Calculated properties

## (100) α-cristobalite GeO2 surface (space group P4_12_12), d_slab = 10.0 Å
hybrid DFT (HSE06) results
calculated direct gap Eg,dir: 5.287 eV
measured: bulk GeO2 (rutile, P42/mnm): band gap 4.6 eV (single crystal, spectroscopic ellipsometry)

## GaVO4 (space group C2/m), (001) surface, 12.4 Å film
hybrid DFT (HSE06) results
calculated direct gap Eg,dir: 3.737 eV

## BaTiS4 (space group C2/c)
HSE12 results
calculated direct gap Eg,dir: 2.677 eV

## AgNCO (space group P2_1/m)
DFT (LDA) results
calculated direct gap Eg,dir: 3.130 eV

## HfZrS2Se2 (space group Cm), 2D slab, 1L
sX-LDA results
calculated direct gap Eg,dir: 1.177 eV

## (010) black orthorhombic CsPbI3 surface, d_slab = 9.5 Å
hybrid DFT (HSE06) results
calculated direct gap Eg,dir: 3.585 eV

## (100) Cu2SiSSe2 surface (space group Cmc2_1), d_slab = 5.7 Å
hybrid DFT (HSE06) results
calculated direct gap Eg,dir: 2.757 eV

## CsPb2Cl5 (space group Immm), (100) surface, 6.5 Å film
HSEsol results
calculated direct gap Eg,dir: 4.064 eV

## (100) KLiZnTe2 surface (space group I-4m2), d_slab = 8.7 Å
DFT (PBEsol) results
calculated direct gap Eg,dir: 1.255 eV

## (11-20) Cd3Zn2SSe4 surface (space group R3m), d_slab = 4.1 Å
hybrid DFT (HSE06) results
calculated direct gap Eg,dir: 3.005 eV

## (11-20) MgCd2ZnSe4 surface (space group P3m1), d_slab = 8.4 Å
r2SCAN+D3(BJ) results
calculated direct gap Eg,dir: 2.367 eV

## (11-20) CdHgZn3Te5 surface (space group R3m), d_slab = 8.8 Å
HISS results
calculated direct gap Eg,dir: 2.396 eV

## SbAt3 (space group R-3), 2D slab, 3-layer
HSE03 results
calculated direct gap Eg,dir: 1.849 eV

## (110) SnGe2Se2Te surface (space group Cmc2_1), d_slab = 5.7 Å
hybrid DFT (HSE06) results
calculated direct gap Eg,dir: 1.750 eV

## (11-20) MgBiO3 surface (space group R-3), d_slab = 8.4 Å
HISS+SOC results
calculated direct gap Eg,dir: 2.741 eV

## (001) Cd4HgO5 surface (space group I4/m), d_slab = 7.1 Å
hybrid DFT (HSE06) results
remark: doubtful
calculated direct gap Eg,dir: 0.819 eV